DFT results

[PET-MAD-S 1.6 (machine-learned potential)] K₉Te₃HF₂ in P-3m1, No. 164: formation energy = -1.61 eV atom⁻¹
[GFN1-xTB (tight binding)] ordered GaAs₀.₇₅P₀.₂₅ in P-43m, No. 215: K0 = 61 GPa
[r²SCAN] BaNa₂S₂ in P-3m1, No. 164, (11-20)-oriented surface, slab thickness = 9.1 Å: VBM depth below vacuum = 4.52 eV
[PBE+D3(BJ)] GeSSe in P3m1, No. 156, free-standing 2D crystal, 1-layer: average nearest-neighbor distance = 2.477 angstrom, distance between the outermost atomic planes = 2.910 angstrom, lattice parameter a = 3.502 angstrom
[r2SCAN+D3(BJ)-ATM] TiTaSi₄ in F222, No. 22, molybdenum incorporated on the titanium sublattice, sublattice concentration 1/6: D(E) averaged from about 0.4 eV below to about 0.4 eV above EF = 0.295 states/eV per atom
[GGA-PBE] CoAl in R-3m: atomic volume = 12.4 Å³/atom
[r²SCAN] CoAgAl in P3m1: net spin moment = 0.49 μ_B/atom
[PBE+D3(BJ)] In3Ga3Se4Te2 in Cm, sheet, 2 layers: calculated energy band gap = 1.08 eV
[GGA-PBEsol] BeTiNi₂ in P4/mmm, No. 123, tungsten incorporated on the titanium sublattice, 12.5% W doping: D(E) averaged from about 0.4 eV below to about 0.4 eV above EF = 0.635 states/eV per atom
[SevenNet-l3i5 (machine-learned potential)] KAlF4 in P4/mbm, neutral K vacancy, 24-atom cell, from the pure elements: formation energy = 5.33 eV
[PET-OMat-S (machine-learned potential)] ordered NiS₀.₅Se₀.₅ in P-6m2, No. 187: formation energy = -0.24 eV atom⁻¹
[r²SCAN] K₂PtC₂ in P-3m1, No. 164, neutral interstitial oxygen, vs. pure elements, 30 atoms/cell: formation energy = -0.62 eV
[HSE06@PBE] SiS2-type BeCl₂, neutral missing beryllium atom, 30 atoms/cell: calculated largest energy gap near the Fermi level = 5.887 eV, calculated ε(lowest unoccupied) − ε(highest occupied) = 1.976 eV, cell spin magnetic moment = 2 μ_B, largest atomic spin magnetic moment = 0.226 μ_B
[PET-OMAD-S (machine-learned potential)] YVO₄ in I4₁/amd, No. 141: atomic volume = 13.1 Å³/atom; vs observed: volume = 13.28 Å³/atom (diffraction)
[PBE0@PBE] alpha-cristobalite SiO₂ in P4₁2₁2, No. 92, antimony incorporated on the silicon sublattice, 12.5% Sb doping: calculated largest energy gap near the Fermi level = 3.252 eV, calculated ε(lowest unoccupied) − ε(highest occupied) = 2.679 eV, cell spin magnetic moment = 1 μ_B, largest atomic spin magnetic moment = 0.197 μ_B; vs observed: undoped SiO2 (phase not stated): band gap = 9.0 eV (indirect)
[PET-OMat-S (machine-learned potential)] InGaAsSb in P3m1, No. 156, neutral antimony-on-gallium antisite, vs. pure elements, 36 atoms/cell: formation energy = 1.45 eV